Simulation summary

TaPt (P4/mmm)
functional: TPSS
mean atomic volume: 16 Å3/atom

ordered In$_{0.5}$Al$_{0.5}$P$_{0.25}$As$_{0.75}$ (Pmm2)
functional: HSE06
E$_{form}$: -0.5 eV/atom

MgHf$_2$ (C2/m)
functional: HSE06
mean atomic volume: 23 Å3/atom

Sn$_2$HgO$_2$Cl$_2$ (C2/m)
functional: PBEsol
direction-averaged optical dielectric constant: 5.633
mean long-wavelength refractive index: 2.373

CdZn2Se3 (P3m1)
functional: GW (G0W0 from r2SCAN)
computed band-gap energy: 2.0 eV

Sr$_2$NbO$_4$ (I4/mmm), at 10 GPa
functional: r2SCAN
DOS within ~0.2 eV of E$_F$: 0.378 states/eV per atom

Li$_3$PTe$_4$ (I$\bar{4}$2m)
functional: PBEsol
remark: doubtful: it relaxed to a cell whose proportions differ from the given one's by over 8%; without LO-TO splitting
top zone-centre optical mode: 399 cm⁻¹

NbPtSi (P6$_3$mc)
functional: PET-OMat-S (machine-learned potential)
mean atomic volume: 16 Å3/atom
experiment: NbPtSi (Pnma): volume = 15.00 Å³/atom (diffraction)